First-principles data

Formula, Space group, Theory, Calculated electronic band gap [eV], lab value
hexagonal Y2N, P6_3mc, LAK, 0.00, -
PbFCl-type LaSeF, P4/nmm, LDA, 1.08, "band gap = 2.3 eV (powder, diffuse reflectance)"